| Crystal | Space group | Method | V/N [Å³ per atom] | experiment |
|---|---|---|---|---|
| CuNi$_3$Er$_3$ | Cmcm | r2SCAN meta-GGA | 18 | - |
| PbZn$_5$La$_2$ | Cmcm | r2SCAN meta-GGA | 22 | volume = 21.98 Å³/atom (200 K, diffraction) |
| monoclinic gallium oxide | - | r2SCAN0 | 10 | volume = 10.44 Å³/atom (273 K, diffraction) |
| OsSr$_2$H$_6$ | Fm$\bar{3}$m | r2SCAN meta-GGA | 12 | - |
| Cd2Sn2SbAs3 | C2 | r2SCAN+rVV10 | 29 | - |
| Bi$_2$ZnZr$_6$ | P$\bar{6}$2m | r2SCAN+rVV10 | 23 | - |
| Nb$_4$TaC$_4$ | C2/m | r2SCAN+rVV10 | 12 | - |
| AuTi$_3$O | Pm$\bar{3}$m | r2SCAN meta-GGA | 14 | - |
| ScCuGa5 | P4/mmm | r2SCAN meta-GGA | 17 | - |
| mullite-type Mn$_2$PrO$_5$ | - | r2SCAN+U | 12 | volume = 11.60 Å³/atom (diffraction) |
| Te4O9 | R-3 | r2SCAN+rVV10 | 14 | volume = 13.97 Å³/atom (diffraction) |
| Pt$_3$RhSb$_8$ | P2/m | r2SCAN+rVV10 | 23 | - |